Crystal, Symmetry, System, measured, Functional, Remark, Result
CoFe, P2₁/m, "(010) surface, thickness t = 8.0 Å", -, PBEsol, -, density of states within about 0.2 eV of the Fermi energy 0.961 states/eV per atom; near-EF spin polarization -69.78 %; maximum local spin moment 2.867 μ_B
BaCaHf₂O₆, I4̄2m, -, -, r2SCAN+D3(BJ)-ATM, -, average volume per atom 13.6 A^3/atom
Al₃PAsSb, Cm, "(010) surface, thickness t = 8.2 Å", -, r2SCAN, -, theoretical smallest direct gap 1.517 eV
Ni₆TlAlN₂, P4/mmm, "neutral B in an interstitial position (Bᵢ), 40-atom supercell, elemental reference states", -, r2SCAN, doubtful: it includes the strain energy of another functional's geometry, E_f 1.58 eV
LiCu3In2, P-3m1, -, -, r2SCAN, -, density of states within about 0.4 eV of the Fermi energy 0.359 states/eV per atom
GeCrTe₃, -, 2D sheet, -, PBE, -, electron affinity χ 4.58 eV
SnGeS₃Se, C2/m, "neutral Cu in an interstitial position (Cuᵢ), 24-atom supercell, elemental reference states", -, PET-OMAD-S+D3(BJ) (machine-learned potential), -, E_f -0.27 eV
jacutingaite (Pt₂HgSe₃), -, "Ga incorporated on the Pt sublattice (Ga_Pt) (4-fold site), on 1 of 12 sublattice sites", -, LDA, -, density of states within about 0.4 eV of the Fermi energy 0.200 states/eV per atom
AsP₃, Cm, -, -, PBE+D3(BJ), -, average volume per atom 18.7 A^3/atom
W₃Ge₂Si₄, C2/m, "(010) surface, thickness t = 6.8 Å", -, SCAN, -, work function Φ 4.40 eV
Ta₇NbC₂N₂, Pm, -, -, PBEsol, -, heat of formation -0.82 eV atom⁻¹
Mo₂WO₉, P3̄m1, -, -, PBE, doubtful: the cell and its end members may not have kept one structure, alloy formation enthalpy from the Pm3̄m parent compounds WO₃ and MoO₃ 2.536 meV/atom
wurtzite BN, -, "(112̄0) surface, thickness t = 5.1 Å", -, SevenNet-0 (machine-learned potential), -, surface energy γ 2.08 J m-2
CsLiCrO4, F-43m, -, -, r2SCAN, -, theoretical bandgap 3.24 eV
NaLiTaNbO6, R3, -, -, MACE-MPA-0 (machine-learned potential), -, single-crystal elastic constant C44 47.55 GPa; maximum phonon frequency at Γ (simulation cell) 896.0 cm-1; alloy formation enthalpy from the R3 parent compounds NaLiNb₂O₆ and NaLiTa₂O₆ -0.748 meV/atom; Poisson's ratio νH in the Hill approximation 0.259; polycrystalline longitudinal elastic wave velocity vl 5.560 km/s; polycrystalline transverse sound velocity 3.172 km/s
Ni₂GeSi, P2₁, "(100) surface, thickness t = 9.2 Å", -, SevenNet-0 (machine-learned potential), -, surface energy γ 0.34 J m-2
MoP, P-6m2, "(11-20) surface, 4.9 Å film", -, PBE, -, surface energy γ 2.20 J m-2
Na₃SbS₄, I4̄3m, -, -, PBE, -, εs 18.4
InAlPAs, P3m1, "(11-20) surface, 8.2 Å film", -, HSE06, -, theoretical smallest direct gap 2.517 eV
Cd₂Cl₃Br, P3m1, -, -, HSE06@PBE, -, theoretical bandgap 3.99 eV
WMoSe₂Te₂, P3m1, -, -, r2SCAN+rVV10, -, theoretical width of the largest electronic gap close to EF 0.404 eV; theoretical E_LUMO − E_HOMO 0.404 eV
ZrN, P63/mmc, "(10-10) surface, 8.3 Å film", -, PET-OMAD-S (machine-learned potential), -, surface energy γ 1.72 J m-2
SnPtS4, P2/m, "sheet, 3 layers", -, PBE+D3(BJ), -, ionization potential 5.96 eV
ZrSn₃C₄, P4̄3m, -, -, PBEsol, -, directionally averaged hole effective mass (harmonic mean) 0.713 m_0; Hill shear modulus 62.00 GPa; isotropic Young's modulus in the Voigt–Reuss–Hill (VRH) scheme 161.6 GPa; maximum phonon frequency at Γ (simulation cell) 692.7 cm-1; alloy formation enthalpy from the F4̄3m parent compounds ZrC and SnC 74.28 meV/atom
WMo2S6, Cm, "sheet, 1 layer", -, PBE+D3(BJ), -, electron affinity χ 4.14 eV
In2CTe, R3m, -, -, PBE, -, lattice parameter a 4.013 Å; unit-cell edge length c 22.11 Å; theoretical density 5.967 g/cm³; average nearest-neighbor distance 2.395 Å; shortest nearest-neighbor distance 2.201 Å
BiSb₃Se₆, -, "neutral Bi-on-Sb antisite defect (Bi_Sb) (site 1 of 3) in a sheet, 20-atom supercell, elemental reference states", -, LDA, -, E_f -0.23 eV
Pb₂SnSe₃, P3̄m1, "I incorporated on the Se sublattice (I_Se) (next to 6 Pb), on 1 of 12 sublattice sites", -, r2SCAN, -, lattice parameter a 4.399 Å; unit-cell edge length c 10.57 Å; average distance from the dopant site to its 6 nearest neighbors 3.295 Å; atomic volume change ΔΩ/Ω0 2.503 %
alpha-Si3N4, P31c, "S substituting for N (site 4 of 4), 1 in 16", -, PBE+D3, doubtful: it includes the strain energy of another functional's geometry, substitution energy E_sub 4.57 eV
delafossite AgInO₂, -, "(112̄0) surface, thickness t = 8.2 Å", "bulk AgInO2 (3-layer polytype, R-3m): band gap 2.1 eV (powder, diffuse reflectance)", PBEsol, -, theoretical bandgap 0.46 eV
LiCaSn, P6̄m2, "Ni incorporated on the Li sublattice (Ni_Li) (3-fold site), on 1 of 12 sublattice sites", -, r2SCAN+rVV10, -, density of states within about 0.4 eV of the Fermi energy 0.476 states/eV per atom
rock-salt CsCl, -, "(110) surface, thickness t = 7.5 Å", bulk CsCl (Pm-3m): band gap 8.3 eV, HSE06+D3(BJ), -, theoretical smallest direct gap 5.001 eV